First-principles data

Task: estimate the GGA-PBEsol result for Li₈Se₃O (Pm3̄m, cubic).
Answer: effective mass of electrons 0.43 m₀

Q: What does GW (G₀W₀@PBE) give for zinc silicon nitride (P3m1, trigonal) (+2% biaxial strain in the (0001) plane)?
A: The computed band gap E_g is 1.75 eV.

Measurements on MgSe (halite type, Fm-3m) at ambient pressure find a density of 4.27 g/cm³. Measurements on MgSe (rock salt, Fm-3m) at ambient pressure find a = 5.46 Å (300 K, X-ray diffraction).
Task: estimate the GGA-PBEsol result for rock-salt magnesium selenide (at 4.5 GPa).
Answer: unit-cell parameter a 5.340 Å, theoretical density 4.505 g/cm3, average nearest-neighbour interatomic distance 2.670 Å, shortest Mg–X distance (X in the first shell) 2.670 Å, longest Mg bond length in the first coordination shell 2.670 Å and (V − V_0)/V_0 -5.907 %

Experiment gives unstrained SrF2 (Fm-3m) a volume of 15.54 Å³/atom (diffraction).
Task: estimate the PBE+D3(BJ) result for cubic SrF2 (Fm-3m) (-2.4% biaxial strain in the (001) plane).
Answer: V/N 15.8 A^3/atom